Computed values

DFT (PBE) gives Pt3NiGe2Si2 (Pm) (-1.2% biaxial strain in the (001) plane) a lattice parameter a of 5.592 Å, a unit-cell parameter b of 3.551 Å, a lattice parameter c of 6.122 Å, a density of 11.55 g cm⁻³, an average nearest-neighbor distance of 2.436 Å and a smallest first-neighbour distance of nickel of 2.384 Å.

DFT (PBEsol) predicts that orthorhombic BaCaTi<sub>2</sub>O<sub>6</sub> (Pmm2) has a formation enthalpy of -3.21 eV per atom.

PBE+D3(BJ) gives trigonal Al<sub>4</sub>TeSe<sub>2</sub>S (P3) an average volume per atom of 25.2 Å^3/atom.

HSE06@PBE gives rhombohedral CsLaS<sub>2</sub> (R-3m) (biaxial ε<sub>∥</sub> = +3%, (0001) plane) a calculated direct band gap of 3.531 eV.

DFT (PBE) gives monoclinic Sc<sub>4</sub>InAl<sub>3</sub>N<sub>8</sub> (C2/m) (uniaxially strained by +0.5% along [100]) a largest Al–ligand distance in the first coordination shell of 2.336 Å and a mean transverse strain ε<sub>trans</sub> of -0.122 %.

DFT (PBE) predicts that trigonal W<sub>3</sub>VS<sub>7</sub>Se (P3m1) ((0001) biaxial strain, ε<sub>∥</sub> = +2%, ε<sub>⊥</sub> = 0) has a net magnetic moment μ of 0.07 μB per atom.

DFT (PBE) gives MgNiZn (Imma) (remark: doubtful: it includes the strain energy of another functional's geometry) a formation enthalpy of -0.26 eV per atom.

DFT (PBE) predicts that β-quartz GeO<sub>2</sub> (P6<sub>2</sub>22) has an average volume per atom of 16.8 Å^3/atom. Experimentally, GeO2 (P42/mnm) has a volume of 9.26 Å³/atom (diffraction).

LAK predicts that tetragonal Li<sub>2</sub>Fe<sub>2</sub>PAs (P4mm) (ferromagnetic configuration) (remark: doubtful: it includes the strain energy of another functional's geometry) has a formation enthalpy of -0.23 eV per atom.

r2SCAN meta-GGA predicts that BaCd2P2 (P-3m1) (+1% biaxial strain in the (11-20) plane, other dimensions held) (remark: doubtful) has a m<sub>e</sub>* of 0.15 m₀.

DFT (PBEsol) predicts that rhombohedral LaScO<sub>3</sub> (R-3c) (at p = 6 GPa) has an average volume per atom of 12.6 Å^3/atom. In experiments on LaScO3 (Pnma) at ambient pressure, the volume is 13.31 Å³/atom (diffraction).

PET-OMat-S (machine-learned potential) gives TaRhCo2 (P4/mmm) an average volume per atom of 13.0 Å^3/atom.

r2SCAN meta-GGA predicts that LiBiO3 (R-3c) (at 2.5 GPa) has an average volume per atom of 11.6 Å^3/atom.

DFT (PBEsol) predicts that millerite (NiS) (R3m) has a calculated bandgap of 0.00 eV. When NiS (hexagonal NiAs-type, low-temperature phase, P63/mmc) is measured, the band gap is 0.15 eV (single crystal, optical reflectivity).

DFT (PBEsol) gives wurtzite CdSe (P6<sub>3</sub>mc) (uniaxially strained by +3% along [0001]) a strain energy of 4.597 meV/atom and a uniaxial stress (tension positive) of 1.874 GPa.

GFN1-xTB (tight binding) gives tetragonal ordered AlP<sub>0.5</sub>As<sub>0.5</sub> (P-4m2) a bulk modulus B of 69 GPa.

EAM (force field) predicts that orthorhombic Co<sub>2</sub>PtNi (Cmmm) (uniaxially strained by -1.5% along [001]) has a strain energy of 1.463 meV/atom and a uniaxial stress (tension positive) of -2.646 GPa.

rev-vdW-DF2 gives tetragonal TaHfWC<sub>3</sub> (I4mm) a calculated bandgap of 0.00 eV.

HSE06@PBE gives tetragonal La<sub>2</sub>YAlO<sub>6</sub> (P4/mmm) a calculated bandgap of 3.78 eV.

optB88-vdW predicts that a free-standing 2D crystal of Sb<sub>2</sub>S<sub>3</sub> has an in-plane ⟨Y<sub>2D</sub>⟩ of 70.32 N/m.

DFT (PBE) predicts that Cd2AsBr (P3m1) has a bulk modulus B of 19 GPa.

PET-MAD-S 1.6 (machine-learned potential) predicts that zinc-blende InP (F-43m) (uniaxially strained by +0.75% along [110]) has an average volume per atom of 25.8 Å^3/atom. When unstrained InP (F-43m) is measured, the volume is 25.27 Å³/atom (diffraction).

MACE-MPA-0 (machine-learned potential) gives HfSiO4 (C2) an average volume per atom of 19.4 Å^3/atom. Experiment gives HfSiO4 (I41/amd) a volume of 10.73 Å³/atom (diffraction).

DFT (PBEsol) gives tetragonal LaCuOSe (P4/nmm) ((001) biaxial strain, ε<sub>∥</sub> = -2.4%, ε<sub>⊥</sub> = 0) an average nearest-neighbor distance of 2.392 Å, a smallest first-neighbour distance of copper of 2.455 Å and a largest Cu–ligand distance in the first coordination shell of 2.455 Å.